Computed values

PbPtSe in P213 was studied in vdW-DF3-opt2, where its volume equals 22.3 Å³/atom.
Within HSE06+D3, Sn4GeTe4Se in R3m is found to have a volume of 28.9 Å³/atom.
Sr2Mg16In in R3m was studied in DFT-r2SCAN, where its volume equals 25.4 Å³/atom.
Within DFT-r2SCAN, AlTc in P4/nmm is found to have a volume of 14.0 Å³/atom.
Within r2SCAN+U, CaMn2O6Sn in R3 is found to have a volume of 11.6 Å³/atom.
HfN2Zr in R-3m was studied in DFT-PBEsol, where its volume equals 11.6 Å³/atom.
Within r2SCANh, Ge3O8Sn in Immm is found to have a volume of 9.9 Å³/atom.
Ag2CuMnO4 in P2/m was studied in r2SCAN+U, where its volume equals 12.0 Å³/atom.
Ga8Se in I4/mmm was studied in DFT-r2SCAN, where its volume equals 18.9 Å³/atom.
Within DFT-r2SCAN, N6ScTi4 in Cmcm is found to have a volume of 10.1 Å³/atom.
Within DFT-r2SCAN, Nd2Co2In in P4/mbm is found to have a volume of 22.3 Å³/atom.
Within r2SCAN+rVV10, Ag2CdSnSe3S in Cm is found to have a volume of 26.6 Å³/atom.
InSc2 in P63/mmc was studied in DFT-r2SCAN, where its volume equals 23.0 Å³/atom.
Within DFT-r2SCAN, Hg3Y in P63/mmc is found to have a volume of 23.4 Å³/atom. In the lab, Hg3Y (P63/mmc) shows a volume of 22.56 Å³/atom (diffraction).
cubic magnesium stannide was studied in DFT-r2SCAN, where its volume equals 25.6 Å³/atom. Experiment gives Mg2Sn (Fm-3m) a volume of 25.80 Å³/atom (diffraction).
Within DFT-r2SCAN, CdO5Zn4 in Cmc21 is found to have a volume of 12.6 Å³/atom.